Compound, Symmetry, System, lab value, Theory, Remark, Result
IrRhNi2Al4, -, "(11-20) film, about 8 Å thick ({110} on the underlying cubic axes)", -, HSE06 hybrid DFT, -, DOS near EF (about ±0.2 eV) 0.262 states/eV per atom
silver aluminum telluride (AgAlTe2), -, "(010)-oriented film, roughly 9 Å in thickness, a {110} face of the cubic parent, outermost tellurium substituted with sulfur", -, r2SCAN meta-GGA, -, ionization potential (IP) 5.94 eV
NpPd3 intermetallic, No. 221, -, a = 4.095 Å, DFT (PBEsol), -, a-axis length 4.076 Å
Pd4CuNiIn6, I4/mmm, -, -, HSEsol, -, calculated band gap 0.00 eV
calcium nickel oxide (CaNi4O8), No. 166, "Cu_Ni center (site 1 of 2), 1 out of 8", -, DFT (PBEsol), doubtful, "a-axis length 5.666 Å; c lattice constant 16.54 Å; doped-site bond distance d_avg, averaged over the 6 nearest neighbours 1.996 Å; per-atom volume change ΔV/V0 0.783 %"
zinc-blende CdSe, -, "Hg_Cd center, 1 out of 16", -, DFT (PBEsol), -, substitution energy E_sub 0.75 eV
ordered Sr0.5Ca1.5Si0.75Ge0.25, No. 6, -, -, HSE06 hybrid DFT, -, calculated band gap 0.83 eV
YTiNbIr2 intermetallic, No. 119, -, -, r2SCAN meta-GGA, -, DOS near EF (about ±0.4 eV) 0.639 states/eV per atom
Ca2Cu3ZnGa4 intermetallic, No. 115, -, -, optB88-vdW, -, DOS near EF (about ±0.4 eV) 0.409 states/eV per atom
CoAl intermetallic, No. 198, "(001) surface plane, film 6.8 angstroms in thickness", -, DFT (PBEsol), -, average nearest-neighbor distance ⟨dNN⟩ 2.351 Å; extent of the slab's atomic coordinates along the surface normal 5.390 Å; shortest interatomic distance 2.301 Å
A15 Nb3Ge, -, "Rh_Ge center, 25% Rh substitution", -, DFT-LDA, -, DOS near EF (about ±0.4 eV) 0.942 states/eV per atom
calcium magnesium sulfide (CaMgS2), No. 63, "(001) surface plane, film 10.9 angstroms in thickness", -, HISS, -, calculated band gap 4.67 eV
ordered Hf0.25Zr0.75Bi, No. 59, "Na_Hf center, 1 out of 4", -, BEEF-vdW, -, DOS near EF (about ±0.4 eV) 0.591 states/eV per atom
Mg2Ga2Al3, C2/m, -, -, HSE06 hybrid DFT, doubtful: it includes the strain energy of another functional's geometry, heat of formation -0.06 eV atom⁻¹
Au2Al intermetallic, No. 141, "(001) surface plane, film 17.1 angstroms in thickness", -, DFT (PBEsol), -, work function 4.72 eV
SrTl2O2, R-3m, "Hg substituting for Tl, 1 in 14", -, vdW-DF2, -, net μ_spin per cell 1.001 μB; maximum local spin moment 0.227 μB